Simulation summary

Mn2PBr in Cm, No. 8 by PET-OMat-S (machine-learned potential) (remark: doubtful: it relaxed to a cell whose proportions differ from the given one's by over 8%) -> V/N 17.9 Å³/atom
CsLiBi2O6 in R32 by PBEsol -> V/N 14.6 Å³/atom
ordered Ga0.75Al0.25Te0.125Se0.875 in P3m1, No. 156, -1% equibiaxial strain in (10-10) by PBE+D3(BJ) -> V/N 24.8 Å³/atom
W2MoN3 in I4/mmm, No. 139 by r2SCAN -> V/N 10.3 Å³/atom
ordered PtGe0.5Si0.5 in Pmc21, No. 26, +0.75% [010] uniaxial strain by MACE-MPA-0 (machine-learned potential) -> V/N 16.0 Å³/atom
ZrTa2NbN4 in P3m1 by PBE -> V/N 13.6 Å³/atom
zinc-blende GaN in F-43m by PET-OMat-S+D3(BJ) (machine-learned potential) -> V/N 11.5 Å³/atom [lab value: GaN (P63mc): volume 11.52 Å³/atom (diffraction)]
SnSSe in Cm, No. 8 by PBE+D3(BJ) -> V/N 24.1 Å³/atom
Ti5Si3C in P63/mcm, No. 193 by CHGNet 0.3.0 (machine-learned potential) -> V/N 14.1 Å³/atom
vacancy-ordered double perovskite potassium hexaiodoplatinate in Fm-3m, No. 225 by PET-MAD-S 1.6 (machine-learned potential) -> V/N 39.4 Å³/atom [lab value: K2PtI6 (P4/mnc): volume 37.90 Å³/atom (diffraction)]
anatase titanium dioxide, -2% [001] uniaxial strain by PET-OMAD-S (machine-learned potential) -> V/N 11.2 Å³/atom [lab value: unstrained TiO2 (I41/amd): volume 11.37 Å³/atom (298 K, diffraction)]
delta′-dititanium nitride by PET-OMAD-S (machine-learned potential) -> V/N 12.3 Å³/atom [lab value: volume 12.58 Å³/atom (diffraction)]
Ni3Au in R-3m, No. 166 by PET-OMat-S (machine-learned potential) -> V/N 12.9 Å³/atom
CuInH2O2 in P-4m2, No. 115, pressurized to 6 GPa by PET-MAD-S 1.6 (machine-learned potential) -> V/N 10.2 Å³/atom
Ta3SbO10 in Pm, No. 6, +2.25% [010] uniaxial strain by PET-OMat-S+D3(BJ) (machine-learned potential) -> V/N 14.3 Å³/atom
TaScSn2O6 in Pmm2, No. 25 by LDA -> V/N 13.1 Å³/atom